Simulation summary

With PET-OMat-S (machine-learned potential), we obtain for Ru5CoNi2 in I4/mmm a cell volume per atom of 12.8 Å³ per atom.
Calculations on LaPtSi2 (lanthanum platinum silicide) in Cmcm with rev-vdW-DF2 yield a cell volume per atom of 19.8 Å³ per atom.
As measured, RbCdCl3 (Pnma) has a volume of 26.90 Å³/atom (diffraction). With MACE-MPA-0 (machine-learned potential), we obtain for cubic perovskite RbCdCl3 a cell volume per atom of 29.7 Å³ per atom.
With GGA-PBEsol, we obtain for Cs2ReF6 (cesium rhenium fluoride) in P-3m1 a cell volume per atom of 18.6 Å³ per atom.
Calculations on Ag9Cu in C2/m (-1% uniaxial strain along [001]) with r²SCAN yield a cell volume per atom of 16.7 Å³ per atom.
Calculations on CrAs2 in Pnn2 (at 5 GPa) with MACE-MPA-0+D3(BJ) (machine-learned potential) (remark: doubtful: it relaxed to a cell whose proportions differ from the given one's by over 8%) yield a cell volume per atom of 15.7 Å³ per atom.
With GGA-PBEsol, we obtain for the Ir-Cu-Al compound Ir3CuAl3 in R3m a cell volume per atom of 14.0 Å³ per atom.
When VB (Cmcm) is measured, the volume is 9.43 Å³/atom (diffraction). With GGA-PBEsol, we obtain for VB (vanadium boride) in Pnma a cell volume per atom of 8.9 Å³ per atom.
In the lab, Al (Fm-3m) shows a volume of 16.60 Å³/atom (diffraction). With r²SCAN, we obtain for Al in R-3m a cell volume per atom of 23.3 Å³ per atom.
As measured, unstrained In (I4/mmm) has a volume of 26.02 Å³/atom (diffraction). With SCAN, we obtain for In in I4/mmm (under uniaxial strain of +3% in the [001] direction) a cell volume per atom of 26.3 Å³ per atom.
With HSE, we obtain for MgLa2SiO6 in R-3 a cell volume per atom of 11.0 Å³ per atom.
Calculations on RuCoNi2Si8 (ruthenium cobalt nickel silicide) in R-3m (pressure: 9 GPa) with GFN1-xTB (tight binding) yield a cell volume per atom of 14.0 Å³ per atom.
With PET-OMat-S (machine-learned potential), we obtain for the Li-Pt-Ni-Ga compound LiPtNiGa in F-43m a cell volume per atom of 12.8 Å³ per atom.
As measured, S2As2O9 (P21/c) at ambient pressure has a volume of 14.13 Å³/atom (diffraction). Calculations on S2As2O9 in P2_1/c (pressure: 1 GPa) with r2SCAN+D3(BJ)+SOC yield a cell volume per atom of 13.2 Å³ per atom.
Calculations on YRh2P2 (yttrium rhodium phosphide) in P4/nmm with GGA-PBEsol yield a cell volume per atom of 15.6 Å³ per atom.
Calculations on the Nb-Al-Mo compound Nb3Al2Mo3 in Immm with GGA-PBEsol yield a cell volume per atom of 16.0 Å³ per atom.